First-principles data

formula & space group & system & functional & remark & result & lab value \\
\hline
CaSeTe3Zn3 & R3m & - & PBEsol+D3(BJ) & - & calculated E_g 1.2 eV & - \\
LiPt2Au9 intermetallic & P-3m1 & - & HSE06 hybrid DFT & - & cell volume per atom 17 A^3/atom & - \\
Hf2SSe2Te & Pm & - & r2SCAN+D3(BJ) & - & crystal density 7.063 g/cc; mean nearest-neighbour (NN) spacing 2.637 Å; mean interatomic distance between tellurium and its 3 nearest neighbouring atoms 2.876 Å; mean interatomic distance between sulfur and its 3 nearest neighbouring atoms 2.545 Å & - \\
AsCaClMg & R-3m & - & r2SCAN+D3(BJ) & - & CBM effective mass 0.42 m_e & - \\
Ti3Ru & P4/mmm & - & r2SCAN meta-GGA & - & room-temperature resistivity 44 μΩ·cm & - \\
scandium antimonide ScSb & P6_3/mmc & 1 GPa & DFT (PBEsol) & - & bulk resistivity × MFP, basal plane 33.85 10⁻¹⁶ Ω m²; c-axis resistivity scaling figure of merit (ρ_0λ) 52.45 10⁻¹⁶ Ω m² & - \\
FHOZn & R3m & starting from the monoclinic Cm structure & evGW0@r2SCAN & - & calculated E_g 6.6 eV & FHOZn (Pna21): optical gap = 3.6 eV (298 K, direct transition assumed, UV-Vis Tauc plot) \\
HfNO2Y & I2_12_12_1 & - & r2SCAN+D3(BJ) & - & reciprocal of the direction-averaged inverse hole effective mass 1.005 m_e; frequency of the highest optical mode at Γ in the computed cell 861.0 cm⁻¹ & - \\
Al3Ga3S3Se2Te & P31m & under biaxial strain of -1% in the (0001) plane & r2SCAN+D3(BJ) & - & lowest q = 0 optical phonon frequency ν_opt (minus sign if imaginary) 67.08 cm⁻¹ & - \\
TaNbMo6 & Amm2 & - & DFT (PBEsol) & without LO-TO splitting & highest optical phonon frequency at Γ 266 cm⁻¹ & - \\
chalcopyrite CuGaTe2 & I-42d & - & HSE06 hybrid DFT & without LO-TO splitting & highest optical phonon frequency at Γ 209 cm⁻¹ & - \\
ZnAlSiN3 & P21 & - & HSEsol & - & calculated E_g^dir 5.345 eV; reciprocal of the direction-averaged inverse hole effective mass 1.083 m_e; Hill-averaged shear modulus G_H 128.4 GPa; Young's modulus (Voigt–Reuss–Hill average) 322.5 GPa; Poisson's ratio (Voigt–Reuss–Hill average) 0.256; aggregate compressional wave velocity V_P 9.413 km/s & - \\
IrRh3 & Pmmm & - & r2SCAN+SOC & - & calculated E_g 0.0 eV & - \\
Al4LaY & F-43m & - & r2SCAN meta-GGA & - & calculated E_g 0.0 eV & - \\
aluminum silicide Al6Si5 & R-3c & under biaxial strain of -0.8% in the (0001) plane & r2SCAN+D3(BJ)-ATM & - & calculated E_g^dir 1.081 eV & - \\
NiAl5 intermetallic & C2/m & - & DFT (PBEsol) & - & electronic density of states near the Fermi level (within about 0.2 eV) 0.387 states/eV per atom; Hill-averaged shear modulus G_H 45.29 GPa; Young's modulus (Voigt–Reuss–Hill average) 119.1 GPa; intraband plasma frequency ω_p (isotropic average) 7.408 eV; (ρλ)_avg over directions 9.011 10⁻¹⁶ Ω m²; Poisson's ratio (Voigt–Reuss–Hill average) 0.315 & - \\
FH4Na5 & C2/m & - & DFT (PBEsol) & - & cell volume per atom 13 A^3/atom & - \\
Pd3Bi & Pmmn & - & PET-MAD-S 1.6 (machine-learned potential) & - & cell volume per atom 17 A^3/atom & - \\
ZrNbWPd intermetallic & Immm & uniaxially strained by -1% along [010] & optB88-vdW & - & calculated E_g 0.0 eV & - \\
yttrium rhodium telluride YRhTe & F-43m & lattice fixed to that of ScRhTe & DFT-LDA & - & calculated E_g 0.8 eV & - \\
Cd5S3SeTe & Imm2 & - & revPBE0+SOC & - & calculated E_g^dir 1.842 eV & - \\
YZnGa & P63mc & at 4 GPa & DFT (PBEsol) & without LO-TO splitting & highest optical phonon frequency at Γ 235 cm⁻¹ & - \\
NbMo4 intermetallic & R-3m & - & DFT (PBEsol) & - & electronic density of states near the Fermi level (within about 0.2 eV) 0.487 states/eV per atom; Hill-averaged shear modulus G_H 118.4 GPa; Young's modulus (Voigt–Reuss–Hill average) 308.7 GPa; stiffness matrix element C11 411.9 GPa; stiffness matrix element C12 174.8 GPa; stiffness matrix element C13 196.6 GPa & - \\
IrO2 & P42/mnm & -2% uniaxial strain along [110] & DFT-LDA & - & cell volume per atom 10 A^3/atom & unstrained IrO2 (P42/mnm): volume = 10.68 Å³/atom (diffraction) \\
Ti2Ag2InGa intermetallic & P-6m2 & - & optB88-vdW & doubtful: it includes the strain energy of another functional's geometry & heat of formation 0.0 eV atom⁻¹ & - \\
Ag3Sn intermetallic & Pmm2 & - & DFT (PBEsol) & doubtful & mean Fermi speed 9.499 10⁵ m/s & - \\
Li2Al intermetallic & Cmmm & - & r2SCAN+rVV10 & - & cell volume per atom 16 A^3/atom & - \\
SrCaPd2Au8 intermetallic & Imm2 & - & DFT (PBEsol) & - & cell volume per atom 20 A^3/atom & - \\
IrPtCu & P4/nmm & - & optB88-vdW & - & heat of formation 0.0 eV atom⁻¹ & - \\
Ca2Si3 & C2/m & - & DFT (PBEsol) & - & lowest q = 0 optical phonon frequency ν_opt (minus sign if imaginary) -93.75 cm⁻¹ & - \\
silver lead oxide Ag2PbO2 & C2/c & - & r2SCAN meta-GGA & - & lowest q = 0 optical phonon frequency ν_opt (minus sign if imaginary) 38.57 cm⁻¹; ε_∞ (isotropic average) 6.839; long-wavelength refractive index n_∞ averaged over polarisation directions 2.615 & - \\
SnGe6C & Pm & - & r2SCAN meta-GGA & - & average nearest-neighbor distance for germanium atoms 2.248 Å & - \\